Simulation summary

| Compound | Space group | Functional | Remark | Result | experiment |
|---|---|---|---|---|---|
| GaAl5P5As | Cm | GGA-PBE | - | GH 46.39 GPa; Young's modulus E in the Hill approximation 116.4 GPa | - |
| LaGe2TaO8 | I-4m2 | MACE-MPA-0+D3(BJ) (machine-learned potential) | - | GH 67.74 GPa; Young's modulus E in the Hill approximation 180.7 GPa; elastic stiffness constant C11 306.2 GPa; elastic stiffness constant C12 64.25 GPa; elastic stiffness constant C13 131.6 GPa; elastic stiffness constant C33 402.1 GPa | - |
| Al₄Ni₃ | C2/m | MEAM (force field) | doubtful: it relaxed to a cell whose proportions differ from the given one's by over 8% | GH 45.68 GPa; Young's modulus E in the Hill approximation 120.8 GPa; ν (Hill average) 0.323; polycrystalline P-wave velocity 6.010 km s⁻¹; vt (polycrystal) 3.076 km s⁻¹; elastic-constant Debye temperature TD 426.1 K | - |
| Hf₄CN₃ | Pm3̄m | PET-MAD-S 1.6 (machine-learned potential) | - | GH 154.5 GPa; Young's modulus E in the Hill approximation 383.6 GPa; ΔE_mix vs. Fm3̄m HfN and Fm3̄m HfC -44.66 meV/atom; ν (Hill average) 0.241; polycrystalline P-wave velocity 5.805 km s⁻¹; vt (polycrystal) 3.389 km s⁻¹ | - |
| VCoP₂ | P6₃/mmc | MACE-MPA-0 (machine-learned potential) | - | GH 94.50 GPa; Young's modulus E in the Hill approximation 244.5 GPa; elastic stiffness constant C11 271.4 GPa; elastic stiffness constant C12 159.1 GPa; elastic stiffness constant C13 146.9 GPa; elastic stiffness constant C33 333.4 GPa | - |
| Al₃In₂YSc₃N₉ | P31m | PET-OMAD-S (machine-learned potential) | - | GH 125.0 GPa; Young's modulus E in the Hill approximation 310.4 GPa; highest Gamma-point phonon wavenumber of the calculated cell 673.3 cm-1; ΔE_mix vs. P3m1 ScInAlN₃ and P3m1 ScYAlN₃ -16.71 meV/atom; ν (Hill average) 0.242; polycrystalline P-wave velocity 8.077 km s⁻¹ | - |
| Ga₃In₅N₈ | P4̄ | MACE-MPA-0 (machine-learned potential) | - | GH 58.84 GPa; Young's modulus E in the Hill approximation 153.0 GPa; elastic stiffness constant C11 177.6 GPa; elastic stiffness constant C12 105.7 GPa; elastic stiffness constant C13 104.2 GPa; elastic stiffness constant C33 166.4 GPa | - |
| Ga4AlSb5 | R3m | SevenNet-l3i5+D3(BJ) (machine-learned potential) | - | GH 16.48 GPa; Young's modulus E in the Hill approximation 43.94 GPa; elastic stiffness constant C11 67.92 GPa; elastic stiffness constant C12 32.57 GPa; elastic stiffness constant C13 30.11 GPa; elastic stiffness constant C33 73.07 GPa | - |
| ScAlO₃ | C2/m | MACE-MPA-0 (machine-learned potential) | - | GH 80.97 GPa; Young's modulus E in the Hill approximation 207.9 GPa; highest Gamma-point phonon wavenumber of the calculated cell 742.2 cm-1 | ScAlO3 (perovskite, Pnma): shear modulus 140 GPa (isotropic aggregate) |
| zinc-blende InSb | F-43m | SevenNet-l3i5 (machine-learned potential) | - | GH 11.90 GPa; Young's modulus E in the Hill approximation 32.30 GPa; elastic stiffness constant C11 49.41 GPa; elastic stiffness constant C12 31.81 GPa; elastic stiffness constant C44 14.56 GPa; ν (Hill average) 0.357 | shear modulus 24.2 GPa (zincblende, isotropic polycrystal average), Young's modulus 61.9 GPa (zincblende, isotropic polycrystal average), C11 67.2 GPa (single crystal, 298 K, adiabatic), C12 35.31 GPa (zinc blende, 300 K), C44 30.2 GPa (cubic ZnS structure), Poisson's ratio 0.298 (isotropic average of measured elastic constants) |
| Ga₄PAs₂Sb | Cm | GGA-PBE | - | GH 38.65 GPa; Young's modulus E in the Hill approximation 95.02 GPa; ν (Hill average) 0.229; empirically predicted hardness HV 5.836 GPa; polycrystalline P-wave velocity 4.719 km s⁻¹; vt (polycrystal) 2.797 km s⁻¹ | - |
| GaIn₃As₄ | Amm2 | GGA-PBEsol | - | GH 28.63 GPa; Young's modulus E in the Hill approximation 73.74 GPa; ν (Hill average) 0.288; empirically predicted hardness HV 4.323 GPa; polycrystalline P-wave velocity 4.168 km s⁻¹; vt (polycrystal) 2.275 km s⁻¹ | - |
| ZrGeO4 | Cmmm | MACE-MPA-0 (machine-learned potential) | - | GH 96.34 GPa; Young's modulus E in the Hill approximation 248.4 GPa; ν (Hill average) 0.289; polycrystalline P-wave velocity 7.707 km s⁻¹; vt (polycrystal) 4.198 km s⁻¹; elastic-constant Debye temperature TD 617.0 K | - |
| monoclinic NbYO₄ | - | r2SCAN meta-GGA | - | GH 63.46 GPa; Young's modulus E in the Hill approximation 166.9 GPa; ν (Hill average) 0.315; polycrystalline P-wave velocity 6.523 km s⁻¹; vt (polycrystal) 3.388 km s⁻¹; elastic-constant Debye temperature TD 489.0 K | - |
| YBi3Cl12 | Im-3m | PET-MAD-S 1.6 (machine-learned potential) | - | GH 12.36 GPa; Young's modulus E in the Hill approximation 33.24 GPa; highest Gamma-point phonon wavenumber of the calculated cell 315.4 cm-1; ν (Hill average) 0.345 | - |
| CuAu-ordered InCuSe₂ | - | GGA-PBEsol | doubtful | GH 21.39 GPa; Young's modulus E in the Hill approximation 57.71 GPa; elastic stiffness constant C11 99.57 GPa; elastic stiffness constant C12 37.40 GPa; elastic stiffness constant C13 54.44 GPa; elastic stiffness constant C33 80.75 GPa | InCuSe2 (I-42d): shear modulus 21.81 GPa (polycrystal, 295 K, from pulse-echo speeds of sound), Young's modulus 58.94 GPa (polycrystal, 295 K, from pulse-echo speeds of sound) |